Simulation summary

| compound | symmetry | system | functional | result | lab value |
|---|---|---|---|---|---|
| Y4SnN2S | P-6m2, #187 | - | r2SCAN | volume 19.4 Å³/atom | - |
| NaLi2AcP2 | P-3m1, #164 | -4.5% (0001) biaxial strain | HSE06 | theoretical smallest direct gap 1.592 eV | - |
| CuGaSeTe | I212121 | +2.4% biaxial strain in the (100) plane | r2SCAN+rVV10+SOC | theoretical band gap 0.29 eV | CuGaSeTe (I-42d): band gap = 1.5 eV (film, optical transmittance and reflectance) |
| CdZn4Te5 | P3m1, #156 | +2% (0001) biaxial strain | LDA | theoretical smallest direct gap 0.741 eV | - |